Calculated properties

Calculations on AsF<sub>9</sub>S<sub>3</sub> (Cm) with r2SCAN+D4 yield a calculated energy band gap of 2.84 eV. With r2SCAN+U, we obtain for O<sub>4</sub>RuV (I4<sub>1</sub>md) a calculated energy band gap of 0.00 eV. Calculations on Ca3La8Ni8 (R-3m) with r²SCAN yield a calculated energy band gap of 0.00 eV. With HSEsol, we obtain for Cl<sub>3</sub>GeRb (Ama2) a calculated energy band gap of 4.49 eV. In the lab, Cl3GeRb (P21/m) shows an optical gap of 3.9 eV (powder, UV-visible absorption edge). With r²SCAN, we obtain for CdLi<sub>2</sub>Mn<sub>4</sub>P<sub>4</sub> (Pmm2) a calculated energy band gap of 0.60 eV. With HSE, we obtain for AuBr<sub>6</sub>Cs<sub>2</sub>In (I4/mmm) a calculated energy band gap of 1.17 eV. Calculations on K<sub>2</sub>Na(OH)<sub>3</sub>·6H<sub>2</sub>O (Cmm2) with r2SCAN+rVV10 yield a calculated energy band gap of 5.26 eV. With r²SCAN, we obtain for BaO<sub>8</sub>P<sub>2</sub>Zn<sub>2</sub> (R-3) a calculated energy band gap of 4.87 eV. Calculations on Cl<sub>2</sub>F<sub>6</sub>Mg<sub>2</sub>Zr (C2/m) with HSE yield a calculated energy band gap of 5.78 eV. With GW (G0W0 from r2SCAN), we obtain for spinel Lu<sub>2</sub>MgSe<sub>4</sub> (start: r²SCAN) a calculated energy band gap of 3.05 eV. Calculations on Hf3TiO8 (P2) with r2SCANh yield a calculated energy band gap of 4.77 eV. With HSEsol, we obtain for AlCd<sub>2</sub>LiS<sub>4</sub> (Pm) a calculated energy band gap of 2.63 eV. Calculations on AlCLi (F-43m) with HSE yield a calculated energy band gap of 1.54 eV. Calculations on LiPbBr3 (R3c) with r2SCAN+rVV10 yield a calculated energy band gap of 3.80 eV. Calculations on AgAu<sub>2</sub>KSe<sub>2</sub> (P2/c) with HSE yield a calculated energy band gap of 2.22 eV. Calculations on defect chalcopyrite CdIn2Se4 (I-4) with GW (G0W0 from r2SCAN) yield a calculated energy band gap of 2.12 eV. Experiment gives it a band gap of 1.3 eV (β, indirect, absorption edge). With HSE, we obtain for O<sub>3</sub>PtSr (P6<sub>3</sub>/mmc) a calculated energy band gap of 3.43 eV. Calculations on Fe<sub>4</sub>PPt (P-3m1) with r²SCAN yield a calculated energy band gap of 0.00 eV. With HSE, we obtain for F<sub>4</sub>RbTl (P-3m1) a calculated energy band gap of 4.46 eV. Calculations on FTl (Cmcm) with GGA-PBE yield a calculated energy band gap of 3.01 eV. With HSE, we obtain for CdCl<sub>4</sub>Pd (P-42<sub>1</sub>m) a calculated energy band gap of 1.91 eV. With HSE, we obtain for ferroelectric LiTaO3 (R3c) a calculated energy band gap of 5.38 eV. In the lab, LiTaO3 (R3c) shows a band gap of 4.5 eV (UV absorption edge). With HSEsol, we obtain for KRbS (Pnma) a calculated energy band gap of 3.29 eV. Calculations on Lu<sub>4</sub>O<sub>14</sub>ReV<sub>3</sub> (R-3m) with PBE0 yield a calculated energy band gap of 1.94 eV. With HSE, we obtain for CrH<sub>2</sub>O<sub>4</sub>Sc (Fdd2) a calculated energy band gap of 4.68 eV. With DD-r2SCANH with spin-orbit coupling, we obtain for CsBeAsO4 (F-43m) a calculated energy band gap of 8.48 eV. Calculations on La<sub>2</sub>O<sub>3</sub> (Pnma) with HSE yield a calculated energy band gap of 3.83 eV. Measurements on La2O3 (P-3m1) find a band gap of 6.0 eV (indirect, approximate). With r²SCAN, we obtain for Ho<sub>3</sub>Os (Pnma) (remark: 4f levels left out) a calculated energy band gap of 0.00 eV. Calculations on CaO<sub>2</sub>Zn (I4<sub>1</sub>/amd) with HSE yield a calculated energy band gap of 4.06 eV. With HSE, we obtain for Li<sub>5</sub>Ni<sub>3</sub>O<sub>8</sub> (Cm) a calculated energy band gap of 2.20 eV. With r2SCAN+U, we obtain for Cs<sub>3</sub>NiO<sub>5</sub>Si (Cc) a calculated energy band gap of 1.29 eV. With DD-r2SCANH with spin-orbit coupling, we obtain for Cs<sub>2</sub>Te<sub>3</sub> (Cmc2<sub>1</sub>) a calculated energy band gap of 1.32 eV.